Simulation summary

Q: What does DFT-PBEsol give for LaBi3O6 in Ia-3?
A: The calculated band gap is 2.65 eV.

Task: estimate the r²SCAN+rVV10 result for K15BaO(CN2)7(OH) in Cm.
Answer: shear modulus μ 14 GPa and E 37 GPa

Q: What does r²SCAN+rVV10 give for chalcopyrite cadmium tin diarsenide (no spin)?
A: The ΔHf is -0.18 eV per atom.
As measured, CdSnAs2 (I-42d) has a formation enthalpy of -60.7 kJ/mol.

Task: estimate the the study of a defect (r²SCAN+rVV10, against HSE06's band edges) result for Cd on the In site in In2Ga7Te9 in C2/m.
Answer: defect formation energy E_f (EF at midgap, most favorable chemical potentials) 0.42 eV

Task: estimate the r²SCANh result for Y8SnTa3O21 in C2.
Answer: ΔHf -3.53 eV per atom

Q: What does DFT-r2SCAN give for a (102) slab of YThSi2 in P2_1/m?
A: The specific surface energy is 1.28 J/m^2.

Task: estimate the DFT-r2SCAN result for a (100) slab of CaCd3S4 in Pm-3m.
Answer: specific surface energy 0.35 J/m^2

Q: What does r²SCAN+U give for Tm2Ni2O7 in Fd-3m?
A: The bulk elastic modulus is 220 GPa.

Task: estimate the r²SCAN+U result for Sn4W4O17 in P1.
Answer: atomic volume 13.5 A^3/atom

Task: estimate the DFT-r2SCAN result for Nb4N5 in P6_3/mmc (no spin).
Answer: atomic volume 10.6 A^3/atom
When Nb4N5 (I4/m) is measured, the volume is 11.28 Å³/atom (diffraction).

Q: What does DFT-HSE06 give for Lu2UTiO8 in I-4?
A: The ΔHf is -3.43 eV per atom.

Q: What does DFT-HSE06 give for AgZnAuSiS4 in I-4?
A: The calculated min. direct gap is 2.45 eV.

Task: estimate the DFT-r2SCAN result for Ag4HgGe2S7 in Cc.
Answer: crystallographic density Dx 5.24 g/cc, energy above the convex hull of competing phases 3 meV atom⁻¹ and cohesive energy 3.18 eV per atom
In the lab, it shows a density of 5.321 g/cm³ (monoclinic, X-ray density).

Q: What does HSEsol give for BeIn15As15Se in R3m?
A: The calculated band gap is 0.61 eV.

Task: estimate the r²SCAN+U result for Na9Ni5Sn5O19 in P1.
Answer: atomic volume 11.3 A^3/atom

Q: What does DFT-r2SCAN give for LuSn2NbO6 in R3?
A: The shear modulus μ is 19 GPa and the E is 47 GPa.

Task: estimate the DFT-r2SCAN result for V3GaC2 in P6_3/mmc.
Answer: shear modulus μ 152 GPa and E 370 GPa

Task: estimate the DFT-r2SCAN result for Be3ScN3 in P6_3/mmc.
Answer: crystallographic density Dx 3.32 g/cc, energy above the convex hull of competing phases 81 meV atom⁻¹ and cohesive energy 5.65 eV per atom

Task: estimate the DFT-HSE06 result for Ba3PdRu2O9 in P6_3/mmc.
Answer: calculated min. direct gap 2.16 eV

Task: estimate the DFT-r2SCAN result for a (110) slab of Bi3IrO6 in Ia-3 (remark: perhaps lowered by a distortion).
Answer: specific surface energy 0.24 J/m^2

Q: What does r²SCAN+rVV10 give for LiTl11Sr12Br24Cl12 in Cm?
A: The shear modulus μ is 9 GPa and the E is 24 GPa.

Q: What does DFT-r2SCAN give for CaSm2NiO6 in P2_1/c (remark: 4f moments left out)?
A: The magnetic moment per atom is 0.00 μB per atom.

Q: What does DFT-r2SCAN give for a (210) slab of CaIn2O4 (calcium indium oxide) in P4_122?
A: The specific surface energy is 1.17 J/m^2.

Task: estimate the r²SCAN+rVV10 result for K2MoO(O2)F4 in Cmc2_1.
Answer: magnetic moment per atom 0.00 μB per atom

Q: What does DFT-r2SCAN give for a (110) slab of LuMnVO4 in P4_122 (remark: on (110), next to Mn and O)?
A: The r2SCAN energy of H2 fragments coadsorbed on neighboring sites is 0.12 eV.

Task: estimate the DFT-r2SCAN result for PaPtAl in F-43m (elements: metals).
Answer: E_form of the lowest-energy stoichiometric antisite pair 1.86 eV

Q: What does r²SCAN+rVV10 give for a (20-1) slab of Sb7Te in C2/m?
A: The specific surface energy is 0.43 J/m^2.

Task: estimate the DFT-r2SCAN result for LiAu14Zn10In3 in P1.
Answer: magnetic moment per atom 0.00 μB per atom

Q: What does DFT-r2SCAN give for the (11-20) surface of La2Si in P-62m?
A: The specific surface energy is 0.83 J/m^2.

Task: estimate the DFT-r2SCAN result for NiZr2Te4 in C2/m.
Answer: calculated band gap 0.00 eV

Task: estimate the DFT-HSE06 result for SrSn2O3 in Ibca.
Answer: ΔHf -1.83 eV per atom

Task: estimate the DFT-r2SCAN result for Ba3O2(O2) in P6_3mc.
Answer: energy above the convex hull of competing phases 73 meV atom⁻¹